compound; space group; case; theory; remark; result; observed
AgCo4Ni3; P3m1; -; DFT (r2SCAN); -; volume 11.5 Å³/atom; -
tetragonal ordered BeS0.5Se0.5; I-42d; -3% (100) biaxial strain; DFT-PBEsol; -; "hole mass (harmonic mean over directions) 0.403 m_e; energy relative to the unstrained cell 15.21 meV/atom; mean in-plane stress, positive in tension -5.253 GPa"; -
weberite-type Gd3NbO7; C222_1; +3% [010]/[100] shear strain; TM; -; largest spin moment on one atom 6.749 μB; -
monoclinic FePdNi4; C2/m; -; MACE-MPA-0 (machine-learned potential); -; lowest optical phonon at the zone centre (negative if imaginary) 138.5 cm⁻¹; -
trigonal HfSnSe2Te2; P3m1; lattice fixed to that of HfTiSe2Te2; HSE06+D3(BJ); doubtful: the average over energy may be far from the value at the Fermi level itself, and can even change the other way; density of states within about 0.4 eV of the Fermi level 0.203 states/eV per atom; -
tetragonal CoRh2Pd2; I4/mmm; -; MACE-MPA-0 (machine-learned potential); -; bulk modulus 202 GPa; -
orthorhombic Ba2PbAsBi; Cmc2_1; lattice fixed to that of Ba2HgAsBi; hybrid DFT (HSE06); -; theoretical smallest direct gap 0.642 eV; -
FeGa2S4; P-3m1; spins ferromagnetic; rev-vdW-DF2; -; "lattice constant a 3.625 Å; lattice constant c 12.22 Å; density 3.862 g/cm³; mean distance to the nearest neighbour 2.287 Å"; FeGa2S4 (P-3m1): a = 3.654, c = 12.056 Å (diffraction)
hexagonal LaGa2; P6/mmm; -; DFT (LDA); -; volume 22.5 Å³/atom; volume = 23.72 Å³/atom (293 K, diffraction)
cubic CdPo (cadmium polonide); F-43m; -; hybrid DFT (HSE06); -; bulk modulus 34 GPa; -
tetragonal Ca2Cu5Al2; P4/mmm; -; PET-OMAD-S (machine-learned potential); -; energy of formation -0.07 eV/atom; -
tetragonal Fe3Co4Sn; P4/mmm; -; DFT-PBEsol; -; "density of states within about 0.2 eV of the Fermi level 0.900 states/eV per atom; spin polarisation near the Fermi level -59.51 %; largest spin moment on one atom 2.770 μB; magnetocrystalline anisotropy (positive for an easy axis) -0.013 meV/atom; magnetocrystalline anisotropy per volume (positive for an easy axis) -0.174 MJ/m³; orbital moment of the most magnetic element 0.061 μB"; -
Pt4S5Te3; Pm; +3% shear strain between [100] and [010]; HSE06+D3(BJ); -; density of states within about 0.4 eV of the Fermi level 0.140 states/eV per atom; -
dimorphite (As4S3); Pnma; +0.5% biaxial strain in the (001) plane; DD-r2SCANH; -; theoretical smallest direct gap 3.579 eV; -
orthorhombic Sr2Pd2Al; Fdd2; +2% (001) biaxial strain; DFT (r2SCAN); -; "density of states within about 0.2 eV of the Fermi level 0.512 states/eV per atom; energy relative to the unstrained cell 5.668 meV/atom; mean in-plane stress, positive in tension 1.861 GPa"; -
orthorhombic Ni2Cu3; Immm; -; hybrid DFT (HSE06); doubtful; spin polarisation near the Fermi level -22.10 %; -
tetragonal Sr4Sb2Se; I4/mmm; -; vdW-DF2; without LO-TO splitting; top optical phonon 249 cm-1; -
monoclinic Cr2Rh2CoNi; Pm; -; DFT (r2SCAN); -; "density 10.08 g/cm³; mean distance to the nearest neighbour 2.481 Å; lattice constant a 4.410 Å; lattice constant b 4.072 Å; lattice constant c 4.484 Å; β of the conventional cell 119.1 °"; -
Au6Cd; R-3; on the lattice of Au6Ga; hybrid DFT (HSE06); -; theoretical band gap 0.00 eV; -
monoclinic Cu4Zn2SiGeS8; C2; +2% [010] uniaxial strain; BEEF-vdW; -; hole mass (harmonic mean over directions) 0.754 m_e; -
tetragonal CrPt6In; P4/mmm; -; MACE-MPA-0 (machine-learned potential); -; volume 15.8 Å³/atom; -
trigonal Mo2V2S3Te5; P3m1; -; vdW-DF2; -; net moment 0.17 μB/atom; -
trigonal Ba3FeSb2O6; P-3m1; -; WC; -; "density of states within about 0.4 eV of the Fermi level 0.445 states/eV per atom; spin polarisation near the Fermi level -51.33 %; largest spin moment on one atom 3.638 μB"; -
cubic CsVCl6; F-43m; -; DFT (r2SCAN); -; "lattice constant a 10.16 Å; density 2.514 g/cm³; mean distance to the nearest neighbour 2.433 Å"; -
orthorhombic Y6CdIn5; Cmmm; -; MACE-MPA-0 (machine-learned potential); -; volume 26.9 Å³/atom; -
HfMoS3Te; P3m1; on the lattice of HfZrS3Te; MS-PBEl; doubtful: the average over energy may be far from the value at the Fermi level itself, and can even change the other way; density of states within about 0.2 eV of the Fermi level 0.573 states/eV per atom; -
orthorhombic Co3PdPt2; Amm2; -; PET-OMat-S (machine-learned potential); -; "shear modulus (Hill average) 69.37 GPa; Young's modulus (Hill average) 184.0 GPa; Poisson's ratio (Hill average) 0.326; longitudinal speed of sound in a polycrystal 4.401 km/s; transverse speed of sound in a polycrystal 2.235 km/s; elastic Debye temperature 313.8 K"; -
Ge4SiC5; Cm; +1.5% uniaxial strain along [010]; DFT (r2SCAN); -; "energy relative to the unstrained cell 1.615 meV/atom; uniaxial stress, positive in tension 3.129 GPa"; -
monoclinic ordered GaTe0.625Se0.375; Pm; Pm ordering, 47% unlike pairs; B3PW91; doubtful: it includes the strain energy of another functional's geometry; energy relative to the Pm order with 36% unlike pairs -4.150 meV/atom; -
orthorhombic ScZr7; Immm; -; MACE-MPA-0 (machine-learned potential); -; volume 23.4 Å³/atom; -
VZrCN; R3m; -; SevenNet-l3i5 (machine-learned potential); -; volume 10.7 Å³/atom; -
tetragonal WRh4; I4/m; -; SevenNet-l3i5 (machine-learned potential); -; "shear modulus (Hill average) 83.12 GPa; Young's modulus (Hill average) 226.3 GPa; elastic constant C11 363.4 GPa; elastic constant C12 198.2 GPa; elastic constant C13 246.7 GPa; elastic constant C33 338.7 GPa"; -